Simulation summary

compound; symmetry; theory; remark; volume [Å³ per atom]; experimental value
PbGeSSe; Pmn21; PET-OMAD-S (machine-learned potential); -; 24.1; -
corundum-type In2O3; R-3c; PBEsol; -; 13.0; volume 12.61 Å³/atom (diffraction)
Tl2Ni2Fe2Te3S; C2; PET-OMat-S (machine-learned potential); not the ground state; 23.1; -
In3AlN2P2; Cm; PBE; -; 19.1; -
α-arsenic; -; LDA; -; 20.3; volume 21.33 Å³/atom (78 K, diffraction)
TiMoN (titanium molybdenum nitride); Imma; PBEsol; -; 11.8; -
Ba2RuSnO6 (barium ruthenium tin oxide); Fm-3m; SevenNet-0 (machine-learned potential); -; 14.2; -
intermetallic Y2CuAu; Fm-3m; CHGNet 0.3.0 (machine-learned potential); -; 22.4; -
intermetallic LaCd4; Fmmm; r²SCAN+D3(BJ); -; 25.1; -
Mo5As4 (molybdenum arsenide); I4/m; PBEsol; -; 16.5; -
MoSiC2; P63mc; PBEsol; -; 11.5; -
Ni2Cu3; C2/m; SevenNet-l3i5 (machine-learned potential); -; 11.3; -
TiNbO4 (titanium niobium oxide); Cmmm; r2SCAN; -; 11.1; -
zinc metagermanate; C2/m; rigid-ion Morse (force field); -; 10.6; -
GeSi5; P21/m; r2SCAN; -; 20.5; -
intermetallic TiTaAl4; Amm2; PBEsol; -; 15.7; -
Si2GeC; P-4m2; PET-OMat-S (machine-learned potential); -; 15.3; -
intermetallic NiSn; Pnma; PBEsol; -; 16.2; NiSn (P63/mmc): volume 18.18 Å³/atom (diffraction)
Al3In; Pm-3m; LDA; -; 18.2; -
cubic potassium borohydride; F-43m; PBE; doubtful; 12.3; KBH4 (P42/nmc): volume 12.01 Å³/atom (diffraction)
AlGa2P2As; Cm; PBEsol; -; 21.0; -
InGa2ScO6; Cm; MACE-MPA-0 (machine-learned potential); doubtful: it relaxed to a cell whose proportions differ from the given one's by over 8%; 12.4; -
LaPtSi3 (lanthanum platinum silicide); Fmm2; CHGNet 0.3.0 (machine-learned potential); -; 18.5; -
Zn2Cd3S3Se2; R3m; PET-MAD-S 1.6+D3(BJ) (machine-learned potential); -; 23.9; -